{"compound": "ZnHgO2", "space_group": "R-3m", "method": "PBEsol", "average volume per atom [Å³ per atom]": 13.3}
{"compound": "Ti3InN", "space_group": "Pm-3m", "method": "vdW-DF-cx", "average volume per atom [Å³ per atom]": 14.5}
{"compound": "tungstenite (S₂W)", "space_group": "P6₃/mmc, No. 194", "system": "under 3 GPa", "method": "LDA", "average volume per atom [Å³ per atom]": 16.4, "lab value": "S2W (P63/mmc) at ambient pressure: volume 17.68 Å³/atom (diffraction)"}
{"compound": "AgFSeSn", "space_group": "P4/nmm, No. 129", "method": "SevenNet-0 (machine-learned potential)", "average volume per atom [Å³ per atom]": 20.6}
{"compound": "rock-salt BrK", "space_group": "Fm3̄m, No. 225", "method": "PBEsol", "average volume per atom [Å³ per atom]": 35.2, "lab value": "volume 35.94 Å³/atom (diffraction)"}
{"compound": "BeCs₄P₂", "space_group": "R3̄m, No. 166", "method": "r2SCAN", "average volume per atom [Å³ per atom]": 40.9}
{"compound": "CMo₂N₃Zr₂", "space_group": "Cmmm, No. 65", "method": "MS-B86bl", "average volume per atom [Å³ per atom]": 11.3}
{"compound": "GeNi₂SiY₂", "space_group": "P6̄m2, No. 187", "method": "LDA", "average volume per atom [Å³ per atom]": 16.9}